Simulation summary

Task: estimate the revTPSS result for L21 Ni2TiIn.
Answer: net moment 0.00 μB per atom

Task: estimate the optB86b-vdW result for CsICl2 (R-3m).
Answer: volume 34.5 Å³ per atom
As measured, it has a volume of 35.27 Å³/atom (diffraction).

Q: What does r²SCAN+rVV10 give for LiTmSiO4 (Pnma)?
A: The volume is 11.5 Å³ per atom.

Q: What does RPBE against the same mixture relaxed again give for Zr2CuSb3 (P-4m2) (compare: mixture)?
A: The energy in RPBE above the mixture of its competing phases is 49 meV per atom.